First-principles data

KI (Fm-3m)
functional: r2SCAN+rVV10, at 300 K with vibrations
cell volume per atom: 44.4 Å3/atom
expt.: volume = 44.09 Å³/atom (diffraction)

L12 Fe₃Pt (Pm-3m)
functional: PBE+D3
cell volume per atom: 12.6 Å3/atom
expt.: volume = 14.49 Å³/atom (diffraction)

GaBr₃ (P2₁/c)
functional: PET-OMATPES (a learned potential that was trained on r2SCAN), at its own relaxed structure and not DFT's
cell volume per atom: 34.9 Å3/atom
expt.: volume = 32.76 Å³/atom (diffraction)

Pd₂In₃ (P-3m1)
functional: LDA
cell volume per atom: 19.0 Å3/atom

HfMo2 (Fd-3m)
functional: vdW-DF3-opt2
cell volume per atom: 17.7 Å3/atom
expt.: volume = 17.90 Å³/atom (diffraction)

KZn₄(BO₃)₃ (P2/c)
functional: PBE
cell volume per atom: 13.3 Å3/atom
expt.: volume = 12.70 Å³/atom (diffraction)

Ir3Ge7-type Mo₃Sb₇
functional: HSEsol
cell volume per atom: 21.3 Å3/atom

Eu₂W₃O₁₂ (C2/c)
functional: r²SCAN
cell volume per atom: 14.0 Å3/atom
expt.: volume = 13.89 Å³/atom (diffraction)